Computed values

crystal	symmetry	theory	second-order elastic constant C33 [GPa]	second-order elastic constant C44 [GPa]	second-order elastic constant C66 [GPa]	experiment
fcc Ca	Fm-3m, No. 225	PBE0	24.4	19.0	19.0	C44 16.3 GPa (inelastic neutron scattering)
C2K2MgO6	R-3m, No. 166	PBE+D3	59.9	10.7	56.6	-
zinc-blende ZnS	F-43m	RPBE	88.8	43.7	43.7	C44 44.83 GPa (zinc blende)
YAG (Al5O12Y3)	Ia-3d, No. 230	vdW-DF-cx	325	108	108	C44 115 GPa (ultrasonic velocities)
rock salt SYb	-	MS2	199	41.7	41.7	-
rutile SnO2	P42/mnm	rev-vdW-DF2	387	87.9	188	C33 449.6 GPa (single crystal), C44 103.1 GPa (cassiterite (rutile structure), 298 K), C66 207.4 GPa (cassiterite (rutile structure), 298 K)
body-centered cubic Nb	-	revTPSS	258	23.2	23.2	C44 28.4 GPa (single crystal, 298 K)
Al2O4Zn spinel	Fd-3m, No. 227	B3LYP	296	151	151	C44 139 GPa (spinel, single crystal, 298 K, Brillouin scattering)